{"formula": "Ag2 Ba1 Ge1 S3 Se1", "sg": "#4", "case": "-3% biaxial strain parallel to (100)", "xc": "HSE", "unit cell dimension a [Å]": 7.477, "unit cell dimension b [Å]": 6.603, "unit-cell parameter c [Å]": 7.936, "ρ [g/cm3]": 5.093, "average nearest-neighbour interatomic distance [Å]": 2.408, "shortest Se–neighbor distance in the first coordination shell [Å]": 2.350}
{"formula": "ordered Ge₀.₅Sn₀.₅S₀.₅Te₀.₅", "sg": "#123", "case": "P = 2 GPa", "xc": "r²SCAN", "unit cell dimension a [Å]": 4.198, "unit-cell parameter c [Å]": 5.779, "ρ [g/cm3]": 5.723, "average nearest-neighbour interatomic distance [Å]": 2.889}
{"formula": "manganese ruthenium bromide (MnRuBr₆)", "sg": "#12", "xc": "r2SCAN+rVV10", "unit cell dimension a [Å]": 6.434, "unit cell dimension b [Å]": 11.22, "unit-cell parameter c [Å]": 6.407, "ρ [g/cm3]": 4.854, "average nearest-neighbour interatomic distance [Å]": 2.499, "conventional unit cell angle β [deg]": 110.0}
{"formula": "vanadium chromium boride (VCrB₂)", "sg": "#12", "xc": "r²SCAN", "unit cell dimension a [Å]": 7.901, "unit cell dimension b [Å]": 2.970, "unit-cell parameter c [Å]": 5.858, "ρ [g/cm3]": 6.019, "average nearest-neighbour interatomic distance [Å]": 1.976}
{"formula": "Sc3Zr2Co2", "sg": "C2/m", "case": "at 12 GPa", "xc": "r²SCAN", "unit cell dimension a [Å]": 10.67, "unit cell dimension b [Å]": 3.131, "unit-cell parameter c [Å]": 8.047, "ρ [g/cm3]": 5.937, "average nearest-neighbour interatomic distance [Å]": 2.506, "shortest Co–neighbor distance in the first coordination shell [Å]": 2.469}
{"formula": "Rb2PbSe2O8", "sg": "R-3m", "xc": "HSE", "unit cell dimension a [Å]": 5.842, "unit-cell parameter c [Å]": 22.10, "ρ [g/cm3]": 5.065, "average nearest-neighbour interatomic distance [Å]": 1.890}
{"formula": "elemental bismuth (Bi)", "sg": "#62", "xc": "GGA-PBEsol", "unit cell dimension a [Å]": 6.371, "unit cell dimension b [Å]": 4.599, "unit-cell parameter c [Å]": 4.531, "ρ [g/cm3]": 10.46, "average nearest-neighbour interatomic distance [Å]": 3.213, "experiment": "Bi (A7, R-3m): density 9.8 g/cm³ (293 K)"}
{"formula": "ordered TiCoSi₀.₅Ge₀.₅", "sg": "#26", "case": "Pmc21-ordered, unlike-pair fraction 67%", "xc": "r²SCAN", "unit cell dimension a [Å]": 3.735, "unit cell dimension b [Å]": 13.78, "unit-cell parameter c [Å]": 6.147, "ρ [g/cm3]": 6.600, "average nearest-neighbour interatomic distance [Å]": 2.392}
{"formula": "ZrPt5Cu2", "sg": "I4/mmm", "xc": "r²SCAN", "unit cell dimension a [Å]": 4.038, "unit-cell parameter c [Å]": 14.59, "ρ [g/cm3]": 16.66, "average nearest-neighbour interatomic distance [Å]": 2.668}
{"formula": "LuPdAl intermetallic", "sg": "#62", "case": "-1.5% uniaxial strain parallel to [001]", "xc": "r²SCAN", "unit cell dimension a [Å]": 6.788, "unit cell dimension b [Å]": 4.393, "unit-cell parameter c [Å]": 7.556, "ρ [g/cm3]": 9.091, "average nearest-neighbour interatomic distance [Å]": 2.641, "shortest Pd–neighbor distance in the first coordination shell [Å]": 2.565}
{"formula": "ruthenium monoboride (RuB)", "sg": "#187", "xc": "r²SCAN", "unit cell dimension a [Å]": 2.859, "unit-cell parameter c [Å]": 2.847, "ρ [g/cm3]": 9.216, "average nearest-neighbour interatomic distance [Å]": 2.180, "shortest B–neighbor distance in the first coordination shell [Å]": 2.180, "maximum first-shell bond length around boron [Å]": 2.180, "experiment": "a = 2.852, c = 2.855 Å (WC type)"}
{"formula": "Sc₁₁Fe₃Ir intermetallic", "sg": "#225", "xc": "GGA-PBE", "unit cell dimension a [Å]": 13.23}
{"formula": "ordered CdSi₀.₅Ge₀.₅O₃", "sg": "#146", "xc": "HSE", "unit cell dimension a [Å]": 5.001, "unit-cell parameter c [Å]": 15.05, "ρ [g/cm3]": 6.441, "average nearest-neighbour interatomic distance [Å]": 1.890}
{"formula": "KIrS2", "sg": "R-3m", "xc": "HSE", "unit cell dimension a [Å]": 3.688, "unit-cell parameter c [Å]": 20.30, "ρ [g/cm3]": 6.153, "average nearest-neighbour interatomic distance [Å]": 2.581}
{"formula": "lead cadmium selenide (Pb₃CdSe₄)", "sg": "#123", "case": "-4.5% uniaxial strain parallel to [110]", "xc": "r²SCAN", "unit cell dimension a [Å]": 4.230, "unit-cell parameter c [Å]": 12.12, "ρ [g/cm3]": 8.050, "average nearest-neighbour interatomic distance [Å]": 2.888, "shortest Cd–neighbor distance in the first coordination shell [Å]": 2.844, "maximum first-shell bond length around cadmium [Å]": 3.067}
{"formula": "Hf2TaRu", "sg": "P4/mmm", "xc": "r²SCAN", "unit cell dimension a [Å]": 3.220, "unit-cell parameter c [Å]": 7.092, "ρ [g/cm3]": 14.43, "average nearest-neighbour interatomic distance [Å]": 2.838}
{"formula": "Pt₇Al intermetallic", "sg": "#225", "case": "+3% uniaxial strain parallel to [111]", "xc": "r²SCAN", "unit cell dimension a [Å]": 7.868, "ρ [g/cm3]": 19.01, "average nearest-neighbour interatomic distance [Å]": 2.745, "shortest Pt–neighbor distance in the first coordination shell [Å]": 2.745, "maximum first-shell bond length around platinum [Å]": 2.818, "avg. transverse strain εT [%]": -0.968}
{"formula": "sodium manganese bismuth oxide (Na₃Mn₂BiO₆)", "sg": "#5", "xc": "r²SCAN", "unit cell dimension a [Å]": 5.798, "unit cell dimension b [Å]": 9.325, "unit-cell parameter c [Å]": 5.830, "ρ [g/cm3]": 5.489, "average nearest-neighbour interatomic distance [Å]": 2.065, "conventional unit cell angle β [deg]": 111.8}
{"formula": "Mg₃HfTi₂Ag₆ intermetallic", "sg": "#65", "case": "-1% uniaxial strain parallel to [100]", "xc": "r²SCAN", "unit cell dimension a [Å]": 4.304, "unit cell dimension b [Å]": 13.01, "unit-cell parameter c [Å]": 7.694, "ρ [g/cm3]": 7.668, "average nearest-neighbour interatomic distance [Å]": 2.867, "shortest Mg–neighbor distance in the first coordination shell [Å]": 2.858}
{"formula": "hafnium indium phosphide (Hf₃InP)", "sg": "#63", "case": "+0.8% uniaxial strain parallel to [010]", "xc": "r²SCAN", "unit cell dimension a [Å]": 3.574, "unit cell dimension b [Å]": 11.95, "unit-cell parameter c [Å]": 9.726, "ρ [g/cm3]": 10.89, "average nearest-neighbour interatomic distance [Å]": 2.592, "shortest Hf–neighbor distance in the first coordination shell [Å]": 2.477}
{"formula": "marcasite rhodium dinitride", "case": "-0.8% uniaxial strain parallel to [010]", "xc": "r²SCAN", "unit cell dimension a [Å]": 4.020, "unit cell dimension b [Å]": 4.829, "unit-cell parameter c [Å]": 2.827, "ρ [g/cm3]": 7.923, "average nearest-neighbour interatomic distance [Å]": 1.555, "shortest N–neighbor distance in the first coordination shell [Å]": 1.303, "experiment": "RhN2 (Pnnm): a = 3.982, b = 4.858, c = 2.834 Å (on the paper's own axes)"}
{"formula": "mercury cadmium telluride (Hg₂CdTe₃)", "sg": "#139", "xc": "r²SCAN", "unit cell dimension a [Å]": 4.277, "unit-cell parameter c [Å]": 18.57, "ρ [g/cm3]": 8.764, "average nearest-neighbour interatomic distance [Å]": 3.025}
{"formula": "CoPdAu₂Sn₄ intermetallic", "sg": "#12", "case": "-1.6% biaxial strain parallel to (100)", "xc": "r²SCAN", "unit cell dimension a [Å]": 13.04, "unit cell dimension b [Å]": 4.093, "unit-cell parameter c [Å]": 7.121, "ρ [g/cm3]": 10.76, "average nearest-neighbour interatomic distance [Å]": 2.642, "shortest Au–neighbor distance in the first coordination shell [Å]": 2.718}
{"formula": "Cl2 O2 Se1", "sg": "#43", "case": "P = 4 GPa", "xc": "r2SCAN+D3(BJ)", "unit cell dimension a [Å]": 9.567, "unit cell dimension b [Å]": 12.89, "unit-cell parameter c [Å]": 6.001, "ρ [g/cm3]": 3.266, "average nearest-neighbour interatomic distance [Å]": 1.814, "shortest Se–neighbor distance in the first coordination shell [Å]": 1.604}
{"formula": "ruthenium tungsten oxide (RuWO₅)", "sg": "#38", "case": "-0.75% biaxial strain parallel to (100)", "xc": "r²SCAN", "unit cell dimension a [Å]": 3.740, "unit cell dimension b [Å]": 3.890, "unit-cell parameter c [Å]": 12.26, "ρ [g/cm3]": 6.793, "average nearest-neighbour interatomic distance [Å]": 1.876, "shortest Ru–neighbor distance in the first coordination shell [Å]": 1.870}
{"formula": "H1 Hf1 I1 Te1", "sg": "#160", "xc": "HSE06+D3", "unit cell dimension a [Å]": 3.715, "unit-cell parameter c [Å]": 22.48, "ρ [g/cm3]": 8.044, "average nearest-neighbour interatomic distance [Å]": 2.519, "shortest Hf–neighbor distance in the first coordination shell [Å]": 2.146, "maximum first-shell bond length around hafnium [Å]": 2.146}
{"formula": "Be1 Cd3 S2 Te2", "sg": "#6", "case": "+0.75% biaxial strain parallel to (001)", "xc": "HSE", "unit cell dimension a [Å]": 7.349, "unit cell dimension b [Å]": 4.260, "unit-cell parameter c [Å]": 7.412, "ρ [g/cm3]": 5.086, "average nearest-neighbour interatomic distance [Å]": 2.421, "shortest Te–neighbor distance in the first coordination shell [Å]": 2.448}
{"formula": "ordered Pb₂ZnS₁.₅Se₁.₅", "sg": "#12", "xc": "r²SCAN", "unit cell dimension a [Å]": 21.32, "unit cell dimension b [Å]": 3.957, "unit-cell parameter c [Å]": 7.488, "ρ [g/cm3]": 7.177, "average nearest-neighbour interatomic distance [Å]": 2.743, "conventional unit cell angle β [deg]": 108.8}
{"formula": "ScV₂ intermetallic", "sg": "#191", "xc": "r²SCAN", "unit cell dimension a [Å]": 4.521, "unit-cell parameter c [Å]": 2.775, "ρ [g/cm3]": 4.964, "average nearest-neighbour interatomic distance [Å]": 2.665, "shortest V–neighbor distance in the first coordination shell [Å]": 2.610, "maximum first-shell bond length around vanadium [Å]": 2.956}
{"formula": "ordered BaMg₀.₇₅Zn₀.₂₅", "sg": "#123", "case": "+1.2% biaxial strain parallel to (001)", "xc": "r²SCAN", "unit cell dimension a [Å]": 4.301, "unit-cell parameter c [Å]": 17.33, "ρ [g/cm3]": 3.562, "average nearest-neighbour interatomic distance [Å]": 3.704, "shortest Zn–neighbor distance in the first coordination shell [Å]": 3.603, "maximum first-shell bond length around zinc [Å]": 3.603}
{"formula": "TiVIr6", "sg": "P-6m2", "case": "at 20 GPa", "xc": "r²SCAN", "unit cell dimension a [Å]": 5.348, "unit-cell parameter c [Å]": 4.299, "ρ [g/cm3]": 19.53, "average nearest-neighbour interatomic distance [Å]": 2.644, "shortest V–neighbor distance in the first coordination shell [Å]": 2.640, "maximum first-shell bond length around vanadium [Å]": 2.674}
{"formula": "cesium hexabromobismuthate(III) (Cs₃BiBr₆)", "sg": "#225", "xc": "r²SCAN", "unit cell dimension a [Å]": 12.43, "ρ [g/cm3]": 3.756, "average nearest-neighbour interatomic distance [Å]": 3.212}